| compound | space group | functional | atomic volume [Å^3/atom] | experiment |
|---|---|---|---|---|
| tetragonal Hf5Zn | P4/mmm | DFT-r2SCAN | 21.0 | - |
| tetragonal LiNaTe | P4/nmm | DFT-PBEsol | 24.4 | LiNaTe (Pnma): volume = 25.07 Å³/atom (diffraction) |
| monoclinic CSi3Sn2 | Cm | PET-OMAD-S (machine-learned potential) | 20.1 | - |
| orthorhombic Cu3Ga3Hf2Ti | Amm2 | DFT-HSE06 | 15.6 | - |
| tetragonal Br2Cl4Rb2Sn | I4/mmm | HISS | 31.7 | - |
| tetragonal MoNb3W2 | P4mm | DFT-PBEsol | 16.4 | - |
| Mg2ZnHg7S6Se4 | C2 | DFT-HSE06 | 26.0 | - |
| monoclinic C5NbZr5 | C2/m | DFT-PBEsol | 13.5 | - |
| hexagonal Pb2Pd6Sc | P-62m | DFT-r2SCAN | 17.7 | - |
| monoclinic Bi2Cs4O5 | Cm | DFT-HSE06 | 29.1 | - |
| monoclinic CoNi3Sn2Y4 | Cm | DFT-r2SCAN | 20.1 | - |
| orthorhombic Pb2S2SeSn2Te | Amm2 | r²SCAN+rVV10+SOC | 27.3 | - |
| tetragonal Br4Cs2I2Ta | I4/mmm | DFT-r2SCAN | 38.7 | - |
| cubic Al4Co8NbTa3 | Pm-3m | MACE-MPA-0 (machine-learned potential) | 12.9 | - |
| trigonal HfS6Sn2 | P-31m | PET-OMAD-S+D3(BJ) (machine-learned potential) | 21.1 | - |
| Na2CdSiSe3S | Cm | DFT-HSE06 | 23.5 | - |